First-principles data

Mg₆SiSnGe [Imm2, no. 44] by PBE (remark: doubtful: it includes the strain energy of another functional's geometry) => formation enthalpy -0.19 eV per atom
NbSSe [P-3m1], sheet, 2 layers by PBE => DOS within ~0.2 eV of EF 0.869 states/eV per atom
Pb₄S₂SeTe [P1̄, no. 2], neutral Se monovacancy, vs. pure elements, 32 atoms/cell by LDA (remark: doubtful) => energy of formation 2.18 eV
HfTiO₄ [I4̄m2, no. 119] by PW91 (remark: doubtful: it includes the strain energy of another functional's geometry) => formation enthalpy -3.39 eV per atom; vs measured: HfTiO4 (orthorhombic alpha-PbO2 type, disordered, Pbcn): formation enthalpy = -2034 kJ/mol (powder, 298 K, oxide-melt solution calorimetry with tabulated oxide enthalpies)
(001) Fe₂Mn surface [I4/mmm, no. 139], d_slab = 15.9 Å by PBEsol (remark: doubtful) => electron work function 4.79 eV
AuCuSnBi [Pmm2, no. 25], Pb replacing Sn (next to 4 Au and 2 Cu), x_Pb = 12.5% by PBE => DOS within ~0.4 eV of EF 0.388 states/eV per atom
Ba2HfZrO6 [P4/mmm] by PBE => average volume per atom 15.0 Å^3/atom
(100) YTaO₄ surface [P2₁, no. 4], d_slab = 5.1 Å by r2SCAN => theoretical band gap Eg 3.49 eV; vs measured: bulk YTaO4 (phase not stated): optical gap = 5.0 eV (luminescence excitation spectrum)
In₂GaAl₂As₅ [Cm, no. 8], neutral Al on the In site (site 2 of 2), calculated in a cell of 30 atoms by PBEsol => mean radial shift ⟨Δr⟩ of the defect's first neighbours (negative if inward) -0.135 angstrom, largest atomic shift in the host crystal 0.159 angstrom
Zr₂Si₂SeS [P4mm, no. 99] by PBEsol => bulk modulus K 113 GPa
Sn₅GeN₈ [Pm, no. 6] by PBEsol (remark: doubtful: the cell and its end members may not have kept one structure) => Ge₃N₄–Sn₃N₄ mixing energy (P63/m endmembers as reference) 29.02 meV/atom
Bi₂Te₂S, neutral Te on the Bi site in a sheet, calculated in a cell of 35 atoms by r2SCAN (remark: doubtful) => electron work function 4.17 eV
Sc₃InN₄ [Pm3̄m, no. 221] by PBEsol => elastic Debye temperature θD 735.8 K
Mo₄S₃Te₅ [Pm, no. 6] by PBE+D3(BJ) => mean interlayer distance 13.33 angstrom
wurtzite GaAs [P63mc], neutral F interstitial, 36-atom cell by PBEsol => largest atomic shift in the host crystal 0.199 angstrom
(100) In₂GaP₂As surface [Imm2, no. 44], d_slab = 6.2 Å by PBE => ionization energy 5.19 eV
MnPS₃ [C2/m, no. 12], sheet, thickness of 2 layers by rev-vdW-DF2 (remark: not the ground state) => largest on-site spin moment 4.272 μ_B
In₃GaSe₃S [Pm, no. 6] by PBE+D3(BJ) (remark: without LO-TO splitting) => highest Γ-point phonon frequency 293 cm-1
Ge₄H, sheet by PBEsol => conduction band minimum below the vacuum level 4.06 eV
In₃AlP₃As [R3m, no. 160], neutral P monovacancy, calculated in a cell of 32 atoms by PBEsol (remark: doubtful: the moment doesn't fit the electron count, so bands are partly filled on this k-mesh) => cell spin magnetic moment 0.676 μ_B, largest on-site spin moment 0.066 μ_B
(110) zinc-blende AlAs surface, d_slab = 6.1 Å by LDA => ionization energy 5.54 eV; vs measured: AlAs (F-43m): ionisation energy = 6 eV
FeCo2Ni [P4/mmm] by PBE => cell length a 3.526 angstrom, length of lattice vector c 3.563 angstrom
(112̄0) GaAl₂PAs₂ surface [P3m1, no. 156], d_slab = 5.9 Å by PBEsol => surface energy σ 0.86 J m-2
Zr₂TaC₂N [I4/mmm, no. 139] by LDA => DOS within ~0.2 eV of EF 0.289 states/eV per atom
Si3Ge [Cc], (010) surface, 13.4 Å film, hydrogen-capped by PBEsol => γ (relative to bulk and molecular H₂) 0.198 J m-2
HfZr₃N₄ [P1̄, no. 2], C replacing N (site 5 of 5), 1/16 substitution by PBEsol => energy of substitution 1.70 eV
(110) PtNiSi₂ surface [P4mm, no. 99], d_slab = 6.9 Å by LDA (remark: doubtful) => DOS within ~0.2 eV of EF 0.246 states/eV per atom
Ba₃P₄ [Cc, no. 9], neutral native Ba interstitial, 28-atom host supercell, P-rich regime by PBE+D3(BJ) (remark: doubtful: it includes the strain energy of another functional's geometry) => energy of formation 3.44 eV
Ge₂Si₅C [I4̄, no. 82], Mg replacing Si (next to 4 Si), 1/20 substitution by MACE-MPA-0 (machine-learned potential) => energy of substitution 1.06 eV
(112̄0) InAlPAs surface [P3m1, no. 156], d_slab = 4.1 Å by HSE06@PBE => conduction band minimum below the vacuum level 3.43 eV
TiSnS2Se2 [Pm], sheet, 1 layer by LDA (remark: doubtful: it includes the strain energy of another functional's geometry) => formation enthalpy -0.78 eV per atom
Zr₃Si₃N₈ [R3, no. 146], neutral native N interstitial, vs. pure elements, 28 atoms/cell by LDA (remark: doubtful: it includes the strain energy of another functional's geometry) => energy of formation 1.71 eV